Simulation summary

DFT-PBE run on CdHgSTe [P2, No. 3], under biaxial strain of +1.5% in the (100) plane finished: lattice constant a = 7.696 Å, lattice constant b = 4.408 Å, lattice constant c = 10.18 Å, density = 6.823 g/cm³, mean distance to the nearest neighbour = 2.645 Å, shortest distance from Cd to its first shell of neighbours = 2.539 Å
DFT-PBEsol run on MnZn3 intermetallic [P4/mmm, No. 123], under biaxial strain of +0.8% in the (001) plane finished: lattice constant a = 3.827 Å, lattice constant c = 3.572 Å, density = 7.968 g/cm³, mean distance to the nearest neighbour = 2.618 Å, shortest distance from Mn to its first shell of neighbours = 2.618 Å, longest distance from Mn to its first shell of neighbours = 2.706 Å
DFT-r2SCAN run on LaZn2 intermetallic [Imma, No. 74], under 2 GPa pressure finished: lattice constant a = 4.637 Å, lattice constant b = 7.628 Å, lattice constant c = 7.185 Å, density = 7.049 g/cm³, mean distance to the nearest neighbour = 2.746 Å, shortest distance from Zn to its first shell of neighbours = 2.560 Å; vs observed: LaZn2 (Imma): a = 4.689, b = 7.638, c = 7.593 Å (diffraction, on the paper's own axes)
PBE+D3(BJ) run on InGa3Te2Se2 [P3m1, No. 156] finished: lattice constant a = 3.998 Å, lattice constant c = 16.38 Å, density = 5.399 g/cm³, mean distance to the nearest neighbour = 2.580 Å, shortest distance from Ga to its first shell of neighbours = 2.446 Å, longest distance from Ga to its first shell of neighbours = 2.660 Å
PBE+U run on bismuth thallium cobalt oxide (BiTlCo2O6) [P4mm, No. 99] finished: lattice constant a = 5.290 Å, lattice constant c = 4.833 Å
DFT-PBE run on ruthenium niobium oxide (RuNbO4) [Cmmm, No. 65], under biaxial strain of +1.6% in the (100) plane finished: lattice constant a = 6.628 Å, lattice constant b = 6.839 Å, lattice constant c = 3.095 Å, density = 6.107 g/cm³, mean distance to the nearest neighbour = 2.019 Å, shortest distance from O to its first shell of neighbours = 2.003 Å
DFT-PBE run on Ir2Cu3Al3 intermetallic [P-6m2, No. 187], under 8 GPa pressure finished: lattice constant a = 4.157 Å, lattice constant c = 7.559 Å, density = 9.630 g/cm³, mean distance to the nearest neighbour = 2.434 Å, shortest distance from Al to its first shell of neighbours = 2.400 Å, longest distance from Al to its first shell of neighbours = 2.733 Å
DFT-PBE run on tungsten molybdenum nitride (WMoN2) [Pmm2, No. 25], under biaxial strain of +1.5% in the (010) plane finished: lattice constant a = 2.914 Å, lattice constant b = 2.854 Å, lattice constant c = 5.055 Å, density = 12.16 g/cm³, mean distance to the nearest neighbour = 2.187 Å, shortest distance from N to its first shell of neighbours = 2.169 Å
DFT-PBEsol run on Mg2ZnO3 [P-3m1], -2.4% biaxial strain in the (0001) plane finished: lattice constant a = 2.925 Å, lattice constant c = 7.402 Å, density = 4.905 g/cm³, mean distance to the nearest neighbour = 2.081 Å, shortest distance from Zn to its first shell of neighbours = 2.119 Å, longest distance from Zn to its first shell of neighbours = 2.119 Å
DFT-PBEsol run on GeSi3 [P-4m2, No. 115] finished: lattice constant a = 3.888 Å, lattice constant c = 5.494 Å, density = 3.136 g/cm³, mean distance to the nearest neighbour = 2.372 Å, shortest distance from Si to its first shell of neighbours = 2.363 Å, longest distance from Si to its first shell of neighbours = 2.398 Å
DFT-PBEsol run on KLaTiNbO6 [F-43m, No. 216] finished: lattice constant a = 7.892 Å, density = 5.604 g/cm³, mean distance to the nearest neighbour = 2.128 Å, shortest distance from O to its first shell of neighbours = 1.960 Å, longest distance from O to its first shell of neighbours = 1.987 Å
DFT-r2SCAN run on Sc3Y2Al3N8 [Cm] finished: lattice constant a = 9.935 Å, lattice constant b = 4.529 Å, lattice constant c = 9.354 Å, density = 4.578 g/cm³, mean distance to the nearest neighbour = 2.066 Å, β of the conventional cell = 119.4 °
DFT-PBE run on In2GaPAs2 [Imm2, No. 44] finished: lattice constant a = 4.196 Å, lattice constant b = 12.67 Å, lattice constant c = 5.975 Å, density = 5.022 g/cm³, mean distance to the nearest neighbour = 2.512 Å
DFT-r2SCAN run on In2PAs [Pmn21] finished: lattice constant a = 4.239 Å, lattice constant b = 7.342 Å, lattice constant c = 6.958 Å, density = 5.145 g/cm³, mean distance to the nearest neighbour = 2.579 Å, shortest distance from In to its first shell of neighbours = 2.558 Å
DFT-r2SCAN run on RuRh intermetallic [C2, No. 5], under biaxial strain of -1% in the (010) plane finished: lattice constant a = 8.044 Å, lattice constant b = 4.724 Å, lattice constant c = 5.020 Å, density = 12.58 g/cm³, mean distance to the nearest neighbour = 2.626 Å, shortest distance from Ru to its first shell of neighbours = 2.624 Å
DFT-r2SCAN run on barium titanium tin oxide (Ba3Ti2SnO9) [Cmmm, No. 65], under 2.5 GPa pressure finished: lattice constant a = 5.687 Å, lattice constant b = 17.06 Å, lattice constant c = 4.034 Å, density = 6.537 g/cm³, mean distance to the nearest neighbour = 2.147 Å, shortest distance from Ba to its first shell of neighbours = 2.766 Å
DFT-r2SCAN run on In2O3 (diindium trioxide) [C2/m, No. 12], under biaxial strain of +1% in the (100) plane finished: lattice constant a = 12.03 Å, lattice constant b = 3.346 Å, lattice constant c = 6.945 Å, density = 6.874 g/cm³, mean distance to the nearest neighbour = 2.096 Å, shortest distance from In to its first shell of neighbours = 2.058 Å; vs observed: unstrained In2O3 (bixbyite, Ia-3): density = 7.17 g/cm³ (theoretical (X-ray) density)
DFT-PBE run on Fe6Co6PtNi intermetallic [P4mm, No. 99] finished: lattice constant a = 2.853 Å, lattice constant c = 20.29 Å, density = 9.477 g/cm³, mean distance to the nearest neighbour = 2.455 Å, shortest distance from Fe to its first shell of neighbours = 2.408 Å, longest distance from Fe to its first shell of neighbours = 2.488 Å
DFT-PBE run on strontium acetylide-II [C2/c, No. 15], -2% strain applied along the [001] axis finished: lattice constant a = 7.074 Å, lattice constant b = 4.505 Å, lattice constant c = 7.736 Å, density = 3.165 g/cm³, mean distance to the nearest neighbour = 1.761 Å, shortest distance from Sr to its first shell of neighbours = 2.761 Å; vs observed: SrC2 (C2/c): a = 7.045, b = 4.468, c = 7.684 Å (powder X-ray diffraction, on the paper's own axes); unstrained SrC2 (I4/mmm): density = 3.19 g/cm³ (pycnometry)
PBE+D3(BJ) run on WMoS2Se2 [P-6m2, No. 187], -0.75% strain applied along the [1-100] axis finished: lattice constant a = 3.194 Å, lattice constant c = 12.47 Å, density = 7.529 g/cm³, mean distance to the nearest neighbour = 2.461 Å, shortest distance from Mo to its first shell of neighbours = 2.509 Å, longest distance from Mo to its first shell of neighbours = 2.514 Å
DFT-PBE run on In2Ga2PSbAs2 [C2], +1.5% uniaxial strain along [010] finished: lattice constant a = 13.26 Å, lattice constant b = 6.132 Å, lattice constant c = 6.013 Å, density = 5.096 g/cm³, mean distance to the nearest neighbour = 2.516 Å, shortest distance from P to its first shell of neighbours = 2.411 Å
DFT-PBE run on CaH2O2, sheet finished: lattice constant a = 3.630 Å, height between the outermost atoms = 4.217 Å, shortest distance from O to its first shell of neighbours = 0.969 Å, longest distance from O to its first shell of neighbours = 0.969 Å
DFT-PBE run on cubic lanthanum manganese oxide, under 3 GPa pressure finished: lattice constant a = 3.882 Å, density = 6.867 g/cm³, mean distance to the nearest neighbour = 2.102 Å, shortest distance from O to its first shell of neighbours = 1.941 Å, longest distance from O to its first shell of neighbours = 1.941 Å, change in volume = -1.604 %; vs observed: LaMnO3 (phase not stated) at ambient pressure: density = 6600 kg/m³, or 6.6 g/cm³ (298 K, theoretical density from lattice constants)
DFT-PBE run on tantalum niobium nitride (TaNb2N3) [P-6m2, No. 187] finished: lattice constant a = 2.957 Å, lattice constant c = 8.665 Å, density = 10.34 g/cm³, mean distance to the nearest neighbour = 2.233 Å